DFT results

1. Nb3Au2 in I4/mmm: r2SCAN pressure dependence ∂νi/∂P of the highest-frequency vibration 2.0 cm-1/GPa, mode Grüneisen parameter γ of the highest optical phonon 1.49, minimum mode Grüneisen parameter for frequencies at or above 50 cm-1 1.49, volumetric elastic modulus 186 GPa
2. fergusonite GdNbO4: r2SCAN pressure dependence ∂νi/∂P of the highest-frequency vibration 2.6 cm-1/GPa, mode Grüneisen parameter γ of the highest optical phonon 0.45, minimum mode Grüneisen parameter for frequencies at or above 50 cm-1 0.06, volumetric elastic modulus 140 GPa; vs expt.: bulk modulus = 164 GPa (powder, high-pressure X-ray diffraction)
3. Fe5O7 in Cm: r²SCAN+U pressure dependence ∂νi/∂P of the highest-frequency vibration 4.7 cm-1/GPa, mode Grüneisen parameter γ of the highest optical phonon 1.34, minimum mode Grüneisen parameter for frequencies at or above 50 cm-1 0.83, volumetric elastic modulus 191 GPa
4. D03 Fe3Co in Fm-3m: r2SCAN pressure dependence ∂νi/∂P of the highest-frequency vibration 2.4 cm-1/GPa, mode Grüneisen parameter γ of the highest optical phonon 1.54, minimum mode Grüneisen parameter for frequencies at or above 50 cm-1 1.54, volumetric elastic modulus 199 GPa
5. LaPt2SnSi in P4/nmm: r2SCAN pressure dependence ∂νi/∂P of the highest-frequency vibration 6.5 cm-1/GPa, mode Grüneisen parameter γ of the highest optical phonon 2.31, minimum mode Grüneisen parameter for frequencies at or above 50 cm-1 1.8, volumetric elastic modulus 131 GPa
6. Ru2Si in Pnma: r2SCAN pressure dependence ∂νi/∂P of the highest-frequency vibration 2.5 cm-1/GPa, mode Grüneisen parameter γ of the highest optical phonon 1.81, minimum mode Grüneisen parameter for frequencies at or above 50 cm-1 0.8, volumetric elastic modulus 277 GPa
7. CuHg2GaTe4 in I-42m: r²SCAN+rVV10 pressure dependence ∂νi/∂P of the highest-frequency vibration 6.7 cm-1/GPa, mode Grüneisen parameter γ of the highest optical phonon 1.71, minimum mode Grüneisen parameter for frequencies at or above 50 cm-1 -0.6, volumetric elastic modulus 49 GPa
8. YFeF5 in C2/c: r²SCAN+U pressure dependence ∂νi/∂P of the highest-frequency vibration 8.6 cm-1/GPa, mode Grüneisen parameter γ of the highest optical phonon 1.45, minimum mode Grüneisen parameter for frequencies at or above 50 cm-1 -17.5, volumetric elastic modulus 92 GPa
9. La4Sn2O in I4/mmm: r2SCAN pressure dependence ∂νi/∂P of the highest-frequency vibration 11.4 cm-1/GPa, mode Grüneisen parameter γ of the highest optical phonon 1.97, minimum mode Grüneisen parameter for frequencies at or above 50 cm-1 -1.3, volumetric elastic modulus 61 GPa
10. Mn in I-43m: r2SCAN pressure dependence ∂νi/∂P of the highest-frequency vibration 4.3 cm-1/GPa, mode Grüneisen parameter γ of the highest optical phonon 0.93, minimum mode Grüneisen parameter for frequencies at or above 50 cm-1 0.75, volumetric elastic modulus 65 GPa; vs expt.: bulk modulus = 131 GPa (powder, X-ray diffraction in a diamond anvil cell to 42 GPa)
11. BaCu2S2 in I4/mmm: r2SCAN pressure dependence ∂νi/∂P of the highest-frequency vibration 5.5 cm-1/GPa, mode Grüneisen parameter γ of the highest optical phonon 1.35, minimum mode Grüneisen parameter for frequencies at or above 50 cm-1 1.35, volumetric elastic modulus 73 GPa
12. Nd2Pt2O7 in Fd-3m: r2SCAN pressure dependence ∂νi/∂P of the highest-frequency vibration 5.5 cm-1/GPa, mode Grüneisen parameter γ of the highest optical phonon 1.75, minimum mode Grüneisen parameter for frequencies at or above 50 cm-1 0.4, volumetric elastic modulus 202 GPa
13. TbGa3 in P63/mmc: r2SCAN pressure dependence ∂νi/∂P of the highest-frequency vibration 3.9 cm-1/GPa, mode Grüneisen parameter γ of the highest optical phonon 1.45, minimum mode Grüneisen parameter for frequencies at or above 50 cm-1 1.3, volumetric elastic modulus 78 GPa
14. SrBiO2Br in Cmcm: r2SCAN pressure dependence ∂νi/∂P of the highest-frequency vibration 4.8 cm-1/GPa, mode Grüneisen parameter γ of the highest optical phonon 0.33, minimum mode Grüneisen parameter for frequencies at or above 50 cm-1 0.33, volumetric elastic modulus 38 GPa
15. YAl3C3 in P63/mmc: r2SCAN pressure dependence ∂νi/∂P of the highest-frequency vibration 6.9 cm-1/GPa, mode Grüneisen parameter γ of the highest optical phonon 1.34, minimum mode Grüneisen parameter for frequencies at or above 50 cm-1 0.86, volumetric elastic modulus 167 GPa
16. ErNiSi3 in Cmmm: r2SCAN pressure dependence ∂νi/∂P of the highest-frequency vibration 4.5 cm-1/GPa, mode Grüneisen parameter γ of the highest optical phonon 1.23, minimum mode Grüneisen parameter for frequencies at or above 50 cm-1 0.8, volumetric elastic modulus 130 GPa